formula  space group  system  measured  method  remark  result
Hf2SSeTe2  P3m1  P3m1 site ordering, fraction of unlike pairs = 10%  -  PET-OMat-S (machine-learned potential)  doubtful: it includes the strain energy of another functional's geometry  E_form -1.1 eV atom⁻¹
In3AlP4  Cm  -2.4% axial strain along [001] at fixed cross-section  In3AlP4 (alloy, P63mc): band gap 2.05 eV (nanostructure, 300 K, cathodoluminescence)  HSE06@PBE  -  calculated lowest direct band-gap energy E_dir 1.888 eV
CsCl-type MgLa  -  ε_biax = -3% in the (001) plane  unstrained MgLa (Pm-3m): volume 31.05 Å³/atom (diffraction)  PBE+D3(BJ)  -  volume 29 Å³/atom
HfTi2WN4  P3m1  under 4.5 GPa pressure  -  DFT-PBEsol  -  calculated energy gap 0.0 eV
MnFe3B4  Pm  -  -  PET-OMat-S (machine-learned potential)  -  GH 148.8 GPa; polycrystalline Young's modulus (Hill) 369.5 GPa
Cu2SnS3 (dicopper tin trisulfide)  Cc  ε_biax = -1.2% in the (001) plane  unstrained Cu2SnS3 (Cc): volume 20.06 Å³/atom (293 K, diffraction)  DFT-r2SCAN  -  volume 20 Å³/atom
Fe2CoPd3Ni2  Pmmm  +3% biaxial strain in the (100) plane  -  DFT (LDA)  -  volume 12 Å³/atom
SnSi2  I4/mmm  -  -  DFT-PBEsol  -  N(E) within ~0.2 eV of EF 0.457 states/eV per atom; energy per atom referenced to the P3m1 structure 145.3 meV atom⁻¹